Mg2CaBa3B3O9F3 (R3) was studied in SevenNet-0 (machine-learned potential) (remark: without LO-TO splitting), where its highest zone-center phonon frequency equals 1220 cm-1.
In2AsSb (P3m1) (at 4.5 GPa) was studied in PBEsol (remark: without LO-TO splitting), where its highest zone-center phonon frequency equals 227 cm-1.
ordered W0.375Mo0.625 (C2/m) was studied in PET-OMAD-S (machine-learned potential) (remark: without LO-TO splitting), where its highest zone-center phonon frequency equals 247 cm-1.
Within PBE, ordered In0.5Ga0.5YN2 (P-42m) (remark: without LO-TO splitting) is found to have a highest zone-center phonon frequency of 587 cm-1.
Within PBE, InNaO (F-43m) (remark: without LO-TO splitting) is found to have a highest zone-center phonon frequency of 181 cm-1.
GeSi6C7 (I-4m2) was studied in PET-OMat-S (machine-learned potential) (remark: without LO-TO splitting), where its highest zone-center phonon frequency equals 917 cm-1.
Within MACE-MPA-0 (machine-learned potential), YNbN2S (P-6m2) (-0.5% uniaxial strain along [0001]) (remark: without LO-TO splitting) is found to have a highest zone-center phonon frequency of 687 cm-1.
chalcopyrite AlCuTe2 (under uniaxial strain of +2.4% in the [110] direction, other dimensions fixed) was studied in SevenNet-l3i5 (machine-learned potential) (remark: without LO-TO splitting), where its highest zone-center phonon frequency equals 297 cm-1.
Within Stillinger-Weber (force field), Zn2SeTe (Pmn21) (remark: without LO-TO splitting) is found to have a highest zone-center phonon frequency of 320 cm-1.
LiAg3O2 (Pn-3m) was studied in MACE-MPA-0 (machine-learned potential) (remark: without LO-TO splitting), where its highest zone-center phonon frequency equals 311 cm-1.
As measured, AlN (F-43m) has a highest zone-centre phonon of 646 cm⁻¹ (film, infrared spectroscopic ellipsometry). wurtzite AlN (P63mc) (-2.4% biaxial strain in the (10-10) plane) was studied in PBE (remark: without LO-TO splitting), where its highest zone-center phonon frequency equals 736 cm-1.
Within PBE+D3, fluorite-type CuAl2 (remark: without LO-TO splitting) is found to have a highest zone-center phonon frequency of 290 cm-1.
Within MACE-MPA-0 (machine-learned potential), Pt3Ir3Hf2B2 (P4mm) (remark: without LO-TO splitting) is found to have a highest zone-center phonon frequency of 683 cm-1.
In experiments on SnO2 (rutile, P42/mnm), the highest zone-centre phonon is 779.2 cm⁻¹ (powder, Raman). Within PBEsol, anatase-type SnO2 (remark: doubtful: the pseudopotential, basis or grid may have caused an error; without LO-TO splitting) is found to have a highest zone-center phonon frequency of 706 cm-1.
Measurements on unstrained InAs (zinc blende, F-43m) find a highest zone-centre phonon of 217.3 cm⁻¹ (300 K, Raman). zinc-blende InAs (+2.4% equibiaxial strain in (111), other strain components zero) was studied in CHGNet 0.3.0 (machine-learned potential) (remark: without LO-TO splitting), where its highest zone-center phonon frequency equals 130 cm-1.
Within PET-OMat-S (machine-learned potential), Sn3Zr3N8 (R-3m) (remark: without LO-TO splitting) is found to have a highest zone-center phonon frequency of 749 cm-1.
Within PBEsol, Zr2N2S (P-3m1) ((11-20)-plane biaxial strain: +2.4%) (remark: without LO-TO splitting) is found to have a highest zone-center phonon frequency of 580 cm-1.
Within r²SCAN+rVV10, PtSeTe (P3m1) (at 1 gigapascals) (remark: without LO-TO splitting) is found to have a highest zone-center phonon frequency of 195 cm-1.
Within PET-OMat-S (machine-learned potential), ordered CuS0.5Se0.5 (P3m1) (remark: without LO-TO splitting) is found to have a highest zone-center phonon frequency of 336 cm-1.
ordered Hf0.75Zr0.25O2 (P-43m) was studied in revPBE (remark: without LO-TO splitting), where its highest zone-center phonon frequency equals 700 cm-1.
Within SevenNet-0 (machine-learned potential), GeZrO3 (Pm-3m) (remark: without LO-TO splitting) is found to have a highest zone-center phonon frequency of 614 cm-1.
Pb2TiRuO6 (P4/mmm) was studied in MACE-MPA-0 (machine-learned potential) (remark: without LO-TO splitting), where its highest zone-center phonon frequency equals 622 cm-1.
HfSiC2 (P3m1) was studied in PET-OMat-S (machine-learned potential) (remark: without LO-TO splitting), where its highest zone-center phonon frequency equals 796 cm-1.
Within MACE-MPA-0 (machine-learned potential), ordered HfSn0.5Si0.5O4 (Cmm2) (remark: without LO-TO splitting) is found to have a highest zone-center phonon frequency of 791 cm-1.
Within LDA, a nanosheet of Zn2NBr (-2% in-plane biaxial strain) (remark: without LO-TO splitting) is found to have a highest zone-center phonon frequency of 641 cm-1.
In the lab, unstrained GeSe (gamma, hexagonal layered, P63mc) shows a highest zone-centre phonon of 269 cm⁻¹ (Raman spectroscopy). Within PET-MAD-S 1.6 (machine-learned potential), rhombohedral GeSe ((0001)-plane biaxial strain: +1%) (remark: doubtful: it relaxed to a cell whose proportions differ from the given one's by over 8%; without LO-TO splitting) is found to have a highest zone-center phonon frequency of 167 cm-1.
BiTeCl (P63mc) (under uniaxial strain of +1.5% in the [0001] direction, other dimensions fixed) was studied in rVV10 (remark: without LO-TO splitting), where its highest zone-center phonon frequency equals 184 cm-1.
Within r2SCAN, ordered AlP0.75As0.25 (Amm2) (remark: without LO-TO splitting) is found to have a highest zone-center phonon frequency of 431 cm-1.
hexagonal close-packed La ((0001)-plane biaxial strain: +0.8%) was studied in PET-OMat-S (machine-learned potential) (remark: without LO-TO splitting), where its highest zone-center phonon frequency equals 41 cm-1.
Within GFN1-xTB (tight binding), ordered CGe2.5Si2.5 (P3m1) (remark: without LO-TO splitting) is found to have a highest zone-center phonon frequency of 760 cm-1.
In the lab, Ti0.5Zr0.5O2 (zirconium titanate, Zr/Ti disordered, Pbcn) shows a highest zone-centre phonon of 790 cm⁻¹ (powder, Raman spectroscopy). ordered Ti0.5Zr0.5O2 (P-4m2) was studied in PBEsol (remark: without LO-TO splitting), where its highest zone-center phonon frequency equals 675 cm-1.
As measured, unstrained TiBaO3 (P4mm) has a highest zone-centre phonon of 519 cm⁻¹ (polycrystal, Raman). Within MACE-MPA-0 (machine-learned potential), cubic perovskite TiBaO3 ((001)-plane biaxial strain: -1.5%) (remark: without LO-TO splitting) is found to have a highest zone-center phonon frequency of 461 cm-1.